With GFN1-xTB (tight binding), we obtain for Ga8P7As (R3) (+1% biaxial strain in the (0001) plane) a volume of 21.3 Å³/atom.

With r2SCAN meta-GGA, we obtain for Ga$_{2}$AlBSb$_{4}$ (Cm) a volume of 26.1 Å³/atom.

With DFT-LDA, we obtain for MnNiP (P-62m) a volume of 10.6 Å³/atom.

Calculations on Na$_{2}$ZnV$_{3}$O$_{8}$ (R$\bar{3}$m) with PBE+U yield a volume of 11.9 Å³/atom.

With DFT (PBEsol), we obtain for ordered In$_{0.5}$Ga$_{0.5}$N (P$\bar{4}$m2) a volume of 13.3 Å³/atom.

Calculations on W3MoO12 (Pmm2) (+2.4% uniaxial strain along [010]) with DFT (PBE) yield a volume of 14.5 Å³/atom.

Calculations on Ta$_{2}$O$_{5}$ (Cmmm) (+4.5% uniaxial strain parallel to [001]) with DFT (PBE) yield a volume of 14.7 Å³/atom. As measured, unstrained Ta2O5 (Pmmm) has a volume of 12.73 Å³/atom (diffraction).

With PET-OMat-S (machine-learned potential), we obtain for GeSiO4 (C2) (at 4 GPa) a volume of 14.1 Å³/atom.

Calculations on pyrite-type CdSe$_{2}$ (under biaxial strain of +2% in the (001) plane) with DFT (PBEsol) yield a volume of 24.5 Å³/atom.

Calculations on ZrPtS$_{2}$Se$_{2}$ (P$\bar{3}$m1) with PBE+D3(BJ) yield a volume of 21.0 Å³/atom.

Calculations on LiPtIn$_{2}$ (Fm$\bar{3}$m) with PET-MAD-S 1.6 (machine-learned potential) yield a volume of 17.5 Å³/atom.

Calculations on L10 NiFe (P4/mmm) (+2% uniaxial strain along [001]) with r2SCAN meta-GGA yield a volume of 11.2 Å³/atom. When unstrained NiFe (P4/mmm) is measured, the volume is 11.49 Å³/atom (diffraction).

With SevenNet-l3i5 (machine-learned potential), we obtain for VRuO3 (R3c) (remark: doubtful: it relaxed to a cell whose proportions differ from the given one's by over 8%) a volume of 10.5 Å³/atom.

With MACE-MPA-0 (machine-learned potential), we obtain for NaInO2 (R-3m) a volume of 12.9 Å³/atom.

With PET-OMAD-S (machine-learned potential), we obtain for HgPbO$_{3}$ (R32) (under biaxial strain of +1% in the (0001) plane) a volume of 14.6 Å³/atom.

With DFT-LDA, we obtain for WNb$_{2}$ (P$\bar{3}$m1) (under biaxial strain of +1% in the (0001) plane) a volume of 16.6 Å³/atom.

With GFN1-xTB (tight binding), we obtain for Ge (Ia$\bar{3}$) a volume of 22.6 Å³/atom. As measured, Ge (Fd-3m) has a volume of 22.63 Å³/atom (298 K, diffraction).

Calculations on Ti3GeO8 (Pm) with DFT (PBEsol) yield a volume of 16.0 Å³/atom.

Calculations on SbTaS4 (Cm) (at 4.5 GPa) with DFT-LDA yield a volume of 19.0 Å³/atom.

Calculations on Fe$_{6}$ZnSi (P2/m) with DFT (PBE) yield a volume of 11.8 Å³/atom.

Calculations on ZrTiO4 (I-4m2) (-1% biaxial strain in the (001) plane) with PET-OMat-S (machine-learned potential) yield a volume of 13.1 Å³/atom.

With WC, we obtain for TiGeO$_{4}$ (F$\bar{4}$3m) (1.5 GPa) a volume of 22.3 Å³/atom.

Calculations on ordered Ge$_{1.5}$Si$_{1.5}$N$_{4}$ (Imm2) with optB88-vdW yield a volume of 9.5 Å³/atom.

Calculations on InH$_{2}$F (P4/mmm) with PET-MAD-S 1.6 (machine-learned potential) yield a volume of 15.0 Å³/atom.